Simulation summary

Formula & Space group & System & Method & V/N [A^3/atom] & observed \\
\hline
Ti2Au2AlGa & P-4m2 & - & PBEsol & 18.2 & - \\
Fe3Ni5 & R-3m, #166 & - & PET-OMat-S (machine-learned potential) & 11.1 & - \\
Na2LiCoH6 & Fm-3m, #225 & - & HSE06 & 8.6 & - \\
vacancy-ordered double perovskite Rb2SeBr6 & - & at 8 GPa & PBEsol & 25.0 & - \\
Fe3Ga & Pm-3n, #223 & - & r2SCAN & 12.2 & Fe3Ga (Pm-3m): volume = 12.67 Å³/atom (diffraction) \\
IrPtAg2Al4 & P4mm & +3% uniaxial strain along [100] & MACE-MPA-0 (machine-learned potential) & 15.4 & - \\
Pd2NiSiGe2 & P-4m2, #115 & - & r2SCAN & 14.7 & - \\
MgCd6Se5Te2 & R3m, #160 & - & PET-OMat-S (machine-learned potential) & 31.3 & - \\
CuCN2 & R-3m, #166 & -1.5% uniaxial strain along [0001] & TM & 10.0 & unstrained CuCN2 (Cmcm): volume = 10.86 Å³/atom (diffraction) \\
Y3Rh2CuIn3 & P-62m, #189 & - & PBEsol & 20.3 & - \\
o-HfO2 & Pca2_1, #29 & - & PBEsol & 11.0 & HfO2 (P21/c): volume = 11.53 Å³/atom (diffraction) \\
Ge2SeTe & Cm & +1.5% biaxial strain in the (001) plane & LDA & 23.7 & - \\
AlGa5N5As & P3m1, #156 & at 6 GPa & r2SCAN+rVV10 & 12.4 & - \\
BaZnC2O6 & R-3m & - & MACE-MPA-0 (machine-learned potential) & 13.0 & - \\
Sc2CdGeO5 & P3m1, #156 & - & rev-vdW-DF2 & 13.1 & - \\
HfIr3 & Pm-3m & at 2 GPa & BEEF-vdW & 15.6 & HfIr3 (Pm-3m) at ambient pressure: volume = 15.23 Å³/atom (diffraction) \\
Y3Co7Pt2 & R-3m & - & HSE06 & 16.6 & - \\
Au2Pb5 & R-3m, #166 & at 0.5 GPa & PET-OMAD-S (machine-learned potential) & 28.3 & - \\
MoPt2Cu & I4/mmm & - & r2SCAN & 14.4 & - \\
C2H4FNS & P-1, #2 & - & LDA & 9.9 & - \\
C15 LaNi2 & - & - & optPBE-vdW & 17.0 & volume = 15.86 Å³/atom (diffraction) \\
RbNaRuF6 & P312, #149 & - & SevenNet-0 (machine-learned potential) & 18.8 & - \\
Sc4NiPd2Zn & R-3m, #166 & - & MACE-MPA-0 (machine-learned potential) & 17.8 & - \\
La2GaNiO6 & R-3, #148 & - & PBEsol & 11.4 & - \\
orthorhombic BaCu2Se2 & - & +1.2% biaxial strain in the (001) plane & MACE-MPA-0 (machine-learned potential) & 22.8 & unstrained BaCu2Se2 (Pnma): volume = 21.75 Å³/atom (diffraction) \\
Pd15AgSn4 & P4/mmm, #123 & - & PET-OMat-S (machine-learned potential) & 16.4 & - \\
Mg2La2Sb2C & I4/mmm, #139 & - & r2SCAN & 25.2 & - \\
C7H6FN3O4S2 & P1, #1 & +1.2% biaxial strain in the (001) plane & rVV10 & 11.2 & - \\
Ni2AuSn2 & P3m1, #156 & - & OFR2 & 16.7 & - \\
CoPtIr2Ge2Si6 & Pm, #6 & -1% biaxial strain in the (001) plane & r2SCAN+SOC & 15.1 & - \\
SrMg5Se6 & C2/m, #12 & - & HSE06 & 22.0 & - \\
rutile NbO2 & P4_2/mnm, #136 & - & MACE-MPA-0 (machine-learned potential) & 12.2 & NbO2 (I41/a): volume = 11.71 Å³/atom (diffraction) \\